Computed values

We ran ωB97X on oxygen [#136] (at 3 GPa) and found that its maximum atom-resolved spin moment is 0.837 μB.
When KMnBiCl₆ [#149] is calculated with r2SCAN, the maximum atom-resolved spin moment is 4.533 μB.
We ran PBEsol on CdMoF₆ [#148] (+1.6% biaxial strain in the (0001) plane, other dimensions held) and found that its maximum atom-resolved spin moment is 1.226 μB.
We ran HSE06 on SrMnSb₂ [#129] and found that its maximum atom-resolved spin moment is 4.462 μB. In the lab, SrMnSb2 (orthorhombic Pnma) shows an ordered moment of 3.8 μB (for Mn, neutron diffraction).
When Rb₂MgMnF₆ [#123] (+0.5% biaxial strain in the (001) plane) is calculated with r2SCAN (remark: not the ground state), the maximum atom-resolved spin moment is 4.619 μB, the energy relative to the unstrained structure is 0.163 meV per atom and the mean in-plane normal stress in the tension-positive convention is 0.722 GPa.
When Cs₂RuF₆ [#225] is calculated with PBEsol, the maximum atom-resolved spin moment is 1.115 μB.
When VSnO₄ [#109] (spins up-down-up-down) is calculated with LDA, the maximum atom-resolved spin moment is 0.681 μB and the ΔE vs. the state converged from a ferromagnetic initial guess is 67.43 meV per V atom.
We ran mBJ on RbCrTeO₆ [#149] and found that its maximum atom-resolved spin moment is 0.889 μB.
We ran HSE06 on Gd3SbO3 [C2/m] (at 5 GPa) (remark: not the ground state) and found that its maximum atom-resolved spin moment is 6.926 μB.
We ran LDA+U on CdCo3O4 [R-3m] and found that its maximum atom-resolved spin moment is 2.265 μB.
We ran HSE06 on Rb₂Li₂RhO₄ [#12] (on the lattice of K2Li2RhO4) and found that its maximum atom-resolved spin moment is 0.615 μB.
We ran HSE06 on RbTiBr₃ [#194] (-1.6% biaxial strain in the (11-20) plane) (remark: doubtful: the k-mesh, or the interpolation on it, may be too coarse) and found that its maximum atom-resolved spin moment is 0.758 μB.
We ran r2SCAN on V₃Se₄ [#2] (remark: doubtful: it relaxed to a cell whose proportions differ from the given one's by over 8%) and found that its maximum atom-resolved spin moment is 2.369 μB.
When TlTiSe₂ [#15] is calculated with LAK, the maximum atom-resolved spin moment is 0.880 μB.
When Gd₂MoO₆ [#121] (at 4 GPa) is calculated with r2SCAN, the maximum atom-resolved spin moment is 6.750 μB.
When Cs₂ReF₂I₄ [#139] is calculated with BEEF-vdW, the maximum atom-resolved spin moment is 2.387 μB.